Calculated properties

Ge₂NbTaY [No. 22]; r2SCAN meta-GGA; near-Fermi-level density of states (DOS, window half-width ≈ 0.4 eV) 0.300 states/eV per atom; alloy formation enthalpy from the I4/mmm parent compounds YTa₂Ge₂ and YNb₂Ge₂ 0.634 meV/atom
Ga₆Ir₄Y [No. 121]; HISS; near-Fermi-level density of states (DOS, window half-width ≈ 0.4 eV) 0.436 states/eV per atom
AcCsTe₂ [No. 166]; HSE06 hybrid DFT; m_e* 0.48 m0
CdHg₃Te₅Zn [No. 44], (100)-oriented surface, d_slab = 6.8 Å; r2SCAN meta-GGA; E_vac − E_CBM 4.0 eV
Fe₃LaO₉Sr₂ [No. 164]; LDA+U; near-Fermi-level density of states (DOS, window half-width ≈ 0.4 eV) 0.114 states/eV per atom; spin polarization around the Fermi energy 90.22 %; largest local spin magnetic moment μ_spin 3.853 μ_B; vs experiment: Fe3LaO9Sr2 (P-3c1): ordered moment = 3.28 μB (for Fe, 5 K, neutron powder diffraction)
HfNbSn [No. 139], (100)-oriented surface, d_slab = 4.0 Å; r2SCAN meta-GGA; surface formation energy 2.0 J/m²
BrIS₂Sc₂ [No. 25], tellurium replacing bromine, site fraction 1/4; rVV10; M_tot per cell 1 μ_B; largest local spin magnetic moment μ_spin 0.470 μ_B
LaScPd2Ga2 [P-3m1]; HSE03+SOC; computed band-gap energy 0.0 eV